| compound | space group | system | functional | remark | result | experimental value |
|---|---|---|---|---|---|---|
| In<sub>4</sub>AlGaSe<sub>3</sub>S<sub>3</sub> | Cm | +1% equibiaxial strain in (001) | LDA | - | electron effective mass m* 0.24 mₑ | - |
| FeAlO<sub>3</sub> | R32 | under 4 GPa pressure | r2SCAN+rVV10 | - | largest local spin magnetic moment μ<sub>spin</sub> 3.743 μB | - |
| CO<sub>2</sub> (carbon dioxide) | C2/c | - | r²SCAN | - | C-site bond length averaged over the 4 nearest neighbours 1.387 angstrom | - |
| Ag<sub>3</sub>AsO<sub>4</sub> (trisilver arsenate) | P-43n | - | SCAN | - | calculated energy band gap 0.0 eV | band gap = 1.55 eV (powder, diffuse reflectance) |
| Sb2Te3 | R-3m | - | PET-OMat-S+D3(BJ) (machine-learned potential) | without LO-TO splitting | ω<sub>max</sub>(Γ) 160 cm⁻¹ | highest zone-centre phonon = 165 cm⁻¹ (rhombohedral, Raman spectroscopy) |
| PtCoB<sub>2</sub> | I-4m2 | (001) biaxial strain, ε<sub>∥</sub> = +1.5%, ε<sub>⊥</sub> = 0 | r²SCAN | - | electronic density of states near the Fermi level (within about 0.2 eV) 0.262 states/eV per atom | - |
| hcp elemental iron | P6<sub>3</sub>/mmc | - | PBEsol | - | K<sub>0</sub> 325 GPa | Fe (bcc, Im-3m): bulk modulus = 168 GPa |
| RbGaO<sub>2</sub> | Fd-3m | +2% equibiaxial strain in (001) | LDA | - | total energy per atom referenced to zero strain 1.666 meV per atom; mean in-plane stress σ<sub>∥</sub> (positive = tensile) 0.771 GPa | - |
| CaMn<sub>3</sub>PtO<sub>6</sub> | R-3c | - | PBE+U | - | largest local spin magnetic moment μ<sub>spin</sub> 4.600 μB | - |
| L11 CoPt | - | antiferromagnetic order between adjacent (11-20) planes | PBE | doubtful: it includes the strain energy of another functional's geometry | relative energy (reference: run with ferromagnetic initial moments) 283.2 meV per Co atom | - |
| HfTiV<sub>2</sub>O<sub>8</sub> | P2 | under 1.5 GPa pressure | r²SCAN | - | electronic density of states near the Fermi level (within about 0.4 eV) 0.260 states/eV per atom; spin polarisation in the vicinity of the Fermi level 99.93 %; largest local spin magnetic moment μ<sub>spin</sub> 1.088 μB | - |
| LiGaSSe | I2<sub>1</sub>2<sub>1</sub>2<sub>1</sub> | - | PBE | - | electron effective mass m* 0.29 mₑ | - |
| PbSe (lead monoselenide) | - | ultrathin sheet, both in-plane lattice constants changed by +2.4% | LAK | - | ionization potential (IP) 4.8 eV | - |
| PbSi<sub>3</sub> | P-4m2 | - | PBEsol | without LO-TO splitting | ω<sub>max</sub>(Γ) 441 cm⁻¹ | - |
| Cu6PAs | P4/mmm | - | PBE | - | electronic density of states near the Fermi level (within about 0.2 eV) 0.307 states/eV per atom | - |
| R-Nb2O5 | C2/m | - | PBE | doubtful: it includes the strain energy of another functional's geometry | ΔE<sub>f</sub> -2.7 eV/atom | Nb2O5 (monoclinic): formation enthalpy = -1897 kJ/mol (298 K) |
| Nb<sub>2</sub>Mo<sub>2</sub>S<sub>5</sub>Se<sub>3</sub> | - | ultrathin sheet, both in-plane lattice constants changed by +3% | r2SCAN+rVV10 | - | calculated energy band gap 0.0 eV | - |
| AlGa<sub>2</sub>As<sub>3</sub> | P3m1 | - | MACE-MPA-0 (machine-learned potential) | - | K<sub>0</sub> 71 GPa | - |
| Y<sub>2</sub>C<sub>2</sub>N<sub>4</sub>O | C2/c | (001) biaxial strain, ε<sub>∥</sub> = +1%, ε<sub>⊥</sub> = 0 | PBE | - | calculated energy band gap 3.5 eV | - |
| cubic BaTiO3 | Pm-3m | - | r²SCAN | doubtful: it includes the strain energy of another functional's geometry | ΔE relative to Amm2 2.28 meV per atom | - |
| NiZnSn<sub>2</sub> | P-3m1 | -1% equibiaxial strain in (0001) | LDA | without LO-TO splitting | ω<sub>max</sub>(Γ) 252 cm⁻¹ | - |
| TiWAgCu | P4mm | - | PET-OMat-S (machine-learned potential) | - | ΔE<sub>f</sub> 0.2 eV/atom | - |
| Pt<sub>2</sub>STe | - | ultrathin sheet, uniaxial strain ε<sub>xx</sub> = -1%, x ∥ shortest lattice vector | PBEsol | doubtful | work function Φ 4.6 eV | - |
| Cd<sub>2</sub>SSe | P3m1 | - | LDA | without LO-TO splitting | ω<sub>max</sub>(Γ) 274 cm⁻¹ | - |